Calculated properties

- A15 V3Ge (Pm-3n), +3% uniaxial strain along [110], other dimensions held: r2SCAN meta-GGA density of electronic states g(E) within roughly 0.2 eV on either side of the Fermi level 1.354 states/eV per atom, strain-induced change in total energy 9.757 meV per atom, uniaxial stress (tension positive) 7.864 GPa
- L10 CoPt, +4.5% biaxial strain in (001), no Poisson relaxation: OFR2 density of electronic states g(E) within roughly 0.2 eV on either side of the Fermi level 1.057 states/eV per atom, Fermi-surface average of v_F 3.571 10⁵ m/s, spin polarisation near the Fermi level -65.48 %, maximum atom-resolved spin moment 2.063 Bohr magnetons, strain-induced change in total energy 80.00 meV per atom, average in-plane stress (tensile positive) 19.72 GPa; vs measured: CoPt (P4/mmm): ordered moment = 1.7 μB (for Co, on a powder)
- body-centered cubic zirconium: LDA+SOC density of electronic states g(E) within roughly 0.2 eV on either side of the Fermi level 1.812 states/eV per atom, Fermi-surface average of v_F 4.058 10⁵ m/s
- monoclinic HfWSe4 (P2/m): HSE06 hybrid DFT density of electronic states g(E) within roughly 0.2 eV on either side of the Fermi level 0.419 states/eV per atom
- GdNi2Ge2 (I4/mmm): DFT (PBEsol) density of electronic states g(E) within roughly 0.2 eV on either side of the Fermi level 0.718 states/eV per atom, spin polarisation near the Fermi level -13.20 %, maximum atom-resolved spin moment 6.810 Bohr magnetons
- CrSi (P21/c), -3% uniaxial strain along [100], other dimensions held: rSCAN density of electronic states g(E) within roughly 0.2 eV on either side of the Fermi level 0.562 states/eV per atom
- tetragonal MgZrZn (P4/nmm), [100], [001] shear strain component = +4.5%: HSE06 hybrid DFT density of electronic states g(E) within roughly 0.2 eV on either side of the Fermi level 0.498 states/eV per atom, strain-induced change in total energy 8.654 meV per atom, shear stress component 3.065 GPa
- cubic Mn3Ga (Fm-3m), (111) biaxial strain, ε = +2%: DFT (PBEsol) density of electronic states g(E) within roughly 0.2 eV on either side of the Fermi level 1.079 states/eV per atom, Fermi-surface average of v_F 1.509 10⁵ m/s, maximum atom-resolved spin moment 2.765 Bohr magnetons, E_MCA (positive: easy axis, negative: easy plane) -0.010 meV per atom, K_MCA (> 0 for an easy axis) -0.131 MJ/m³, orbital magnetic moment of the most magnetic element 0.024 Bohr magnetons; vs measured: unstrained Mn3Ga (D0_22, I4/mmm): magnetic anisotropy constant = 1 MJ/m³ (298 K); unstrained Mn3Ga (I4/mmm): ordered moment = 3 μB (powder, for Mn, neutron diffraction)
- W2MoCo3 (Pmm2): r2SCAN+rVV10 density of electronic states g(E) within roughly 0.2 eV on either side of the Fermi level 1.070 states/eV per atom
- SrC6 (Pm-3m), on the lattice of SrB6: MS2 density of electronic states g(E) within roughly 0.2 eV on either side of the Fermi level 0.351 states/eV per atom
- trigonal MoTi2SSe5 (P3m1): r2SCAN+rVV10 density of electronic states g(E) within roughly 0.2 eV on either side of the Fermi level 0.285 states/eV per atom
- tetragonal Au8In (I4/mmm): rSCAN (remark: doubtful) density of electronic states g(E) within roughly 0.2 eV on either side of the Fermi level 0.312 states/eV per atom
- tetragonal Ni4BPb (P4/mmm): optB88-vdW density of electronic states g(E) within roughly 0.2 eV on either side of the Fermi level 0.660 states/eV per atom
- tetragonal Sc4RuFe (I422), P = 4 GPa: HSE06 hybrid DFT density of electronic states g(E) within roughly 0.2 eV on either side of the Fermi level 0.494 states/eV per atom, arithmetic mean of the Voigt and Reuss shear moduli 27.49 GPa, Hill-averaged Young's modulus 76.16 GPa, second-order elastic constant C11 180.6 GPa, second-order elastic constant C12 100.5 GPa, second-order elastic constant C13 54.62 GPa
- tetragonal HfW2CrN2 (P4mm): r2SCAN meta-GGA density of electronic states g(E) within roughly 0.2 eV on either side of the Fermi level 0.345 states/eV per atom
- orthorhombic HfTiNi2Si2 (Amm2): optB86b-vdW density of electronic states g(E) within roughly 0.2 eV on either side of the Fermi level 0.578 states/eV per atom
- orthorhombic Ta3W2Mo3 (Immm): OFR2 density of electronic states g(E) within roughly 0.2 eV on either side of the Fermi level 0.472 states/eV per atom
- rhombohedral BaHfP2 (R-3m): WC density of electronic states g(E) within roughly 0.2 eV on either side of the Fermi level 0.188 states/eV per atom, Fermi-surface average of v_F 5.322 10⁵ m/s
- tetragonal MnFe2MgN (P4/mmm), (001) biaxial strain, ε = +1%: r2SCAN meta-GGA (remark: doubtful: it relaxed to a cell whose proportions differ from the given one's by over 8%) density of electronic states g(E) within roughly 0.2 eV on either side of the Fermi level 0.499 states/eV per atom, spin polarisation near the Fermi level -77.86 %, maximum atom-resolved spin moment 3.264 Bohr magnetons, orbital magnetic moment of the most magnetic element 0.038 Bohr magnetons, strain-induced change in total energy 2.900 meV per atom, average in-plane stress (tensile positive) 3.561 GPa
- tetragonal CrTa2CN2 (I4/mmm): DFT (PBEsol) density of electronic states g(E) within roughly 0.2 eV on either side of the Fermi level 0.377 states/eV per atom, spin polarisation near the Fermi level 12.78 %, arithmetic mean of the Voigt and Reuss shear moduli 135.3 GPa, Hill-averaged Young's modulus 349.6 GPa, second-order elastic constant C11 552.2 GPa, second-order elastic constant C12 298.9 GPa
- Ca3LaS4 (Cmmm): LAK density of electronic states g(E) within roughly 0.2 eV on either side of the Fermi level 0.259 states/eV per atom
- tetragonal Ta3Cr5 (P4/mmm), lattice parameters set to V3Cr5 values: DFT (PBEsol) density of electronic states g(E) within roughly 0.2 eV on either side of the Fermi level 0.536 states/eV per atom
- monoclinic Sc2Mg3Ge (Pm): DFT (PBEsol) (remark: doubtful: it relaxed to a cell whose proportions differ from the given one's by over 8%) density of electronic states g(E) within roughly 0.2 eV on either side of the Fermi level 0.899 states/eV per atom
- tetragonal K2CuAuBr6 (I4/mmm), lattice parameters set to K2CuAuCl6 values: DFT-LDA density of electronic states g(E) within roughly 0.2 eV on either side of the Fermi level 0.164 states/eV per atom
- Pd6SbTe2 (I4mm): HSE06 hybrid DFT density of electronic states g(E) within roughly 0.2 eV on either side of the Fermi level 0.331 states/eV per atom
- Ti5Pd (P4/mmm), -0.8% uniaxial strain along [001]: vdW-DF3-opt2 density of electronic states g(E) within roughly 0.2 eV on either side of the Fermi level 1.315 states/eV per atom
- tetragonal Zr3W2 (I4/mmm), lattice parameters set to Ta3W2 values: DFT (PBEsol) density of electronic states g(E) within roughly 0.2 eV on either side of the Fermi level 1.413 states/eV per atom
- orthorhombic TiNiSi2 (Cmcm): HSE06 hybrid DFT density of electronic states g(E) within roughly 0.2 eV on either side of the Fermi level 0.179 states/eV per atom
- orthorhombic Rh3Pt4 (Immm), +2.4% strain applied along the [001] axis: optB88-vdW density of electronic states g(E) within roughly 0.2 eV on either side of the Fermi level 1.830 states/eV per atom
- rhombohedral NiAgCu5 (R3m), (0001) biaxial strain, ε = +1%: HSE06 hybrid DFT density of electronic states g(E) within roughly 0.2 eV on either side of the Fermi level 0.323 states/eV per atom, strain-induced change in total energy 1.997 meV per atom, average in-plane stress (tensile positive) 2.271 GPa
- cubic Ag7Ge (Fm-3m), (001) biaxial strain, ε = -0.5%: TPSS density of electronic states g(E) within roughly 0.2 eV on either side of the Fermi level 0.278 states/eV per atom
- tetragonal MnFe2PdCo2 (P4mm): HSE06 hybrid DFT density of electronic states g(E) within roughly 0.2 eV on either side of the Fermi level 0.187 states/eV per atom, spin polarisation near the Fermi level 31.85 %, maximum atom-resolved spin moment 4.169 Bohr magnetons